Computed values

Formula  Symmetry  Case  Functional  Remark  Result  measured
rhombohedral gallium antimonide(101̄1)  R3̄m  11.1 Å slab  r2SCAN  -  mean distance to the nearest neighbour 2.637 Å; distance between the film's outermost nuclei 9.407 Å; shortest distance between two atoms 2.462 Å  -
monoclinic GaInSe₂  C2/m  -  r²SCAN+D3(BJ)  -  energy of formation -0.65 eV/atom  -
α-tellurium dioxide  -  H-for-O substitution, substitution level 1/16  r²SCAN+D3(BJ)  doubtful: it includes the strain energy of another functional's geometry  substitution energy 3.54 eV  -
Zr3HfO8  Pmm2  -  HSE06@PBE  -  calculated widest gap near the Fermi level 6.186 eV; calculated gap between filled and empty levels 6.186 eV  -
monoclinic Ca₂GaIrO₆  C2/m  Ge-for-Ga substitution, substitution level 1/4  PBEsol  -  density of states within about 0.4 eV of the Fermi level 0.477 states/eV per atom; spin polarisation near the Fermi level -27.76 %; net spin moment of the cell 5.8 μB; largest spin moment on one atom 0.665 μB  -
orthorhombic silver indium selenide  Pna2₁  -  PBEsol  -  volume 27.3 Å³/atom  AgInSe2 (I-42d): volume 27.27 Å³/atom (diffraction)
hexagonal CsS₂Sc  P6₃/mmc  -  PET-OMAD-S (machine-learned potential)  -  bulk modulus 50 GPa  -
monoclinic AgCaGa₄  C2/m  -  r²SCAN+D3(BJ)-ATM  -  density of states within about 0.4 eV of the Fermi level 0.320 states/eV per atom  -
orthorhombic Ca₂GeZn₃  Pmc2₁  -  PET-OMat-S (machine-learned potential)  -  bulk modulus 46 GPa  -
tetragonal Ba₂MoO₄  I4/mmm  neutral O monovacancy (next to 2 Mo), 35-atom supercell, elemental reference states  r2SCAN  -  defect formation energy 6.16 eV  -
rhombohedral Sb₂Se₂Te  R3̄m  Fe-for-Sb substitution, substitution level 1/14  DD-r²SCANH  -  calculated widest gap near the Fermi level 0.514 eV; calculated gap between filled and empty levels 0.514 eV; net spin moment of the cell 5 μB; largest spin moment on one atom 3.565 μB  -
hexagonal Co₁₁Cu₃  P6̄m2  -  LDA  -  density of states within about 0.4 eV of the Fermi level 1.053 states/eV per atom; spin polarisation near the Fermi level -43.44 %; largest spin moment on one atom 1.568 μB  -